Simulation summary

HSE03 run on AgInSe2 [R3m, rhombohedral], (11-20) slab, 6.5 Å film finished: theoretical band gap = 1.37 eV [observed: bulk AgInSe2 (I-42d): band gap 1.2 eV (powder, optical band gap)]
DFT-PBEsol run on CaCo2Sb2 [I4/mmm, tetragonal], (100) slab, 8.5 Å film finished: work function = 4.16 eV
r²SCAN+D3(BJ) run on 6R-TaS2 [R3m], Ge substituting for Ta (site 2 of 2), 1 in 8 finished: lattice constant a = 3.374 Å, lattice constant c = 35.91 Å, mean distance from the doped site to its 6 nearest neighbours = 2.614 Å, change in volume per atom = 2.340 %
DFT-PBEsol run on TiSi2-type RuAl2, C substituting for Al, 1 in 32 finished: substitution energy = 4.41 eV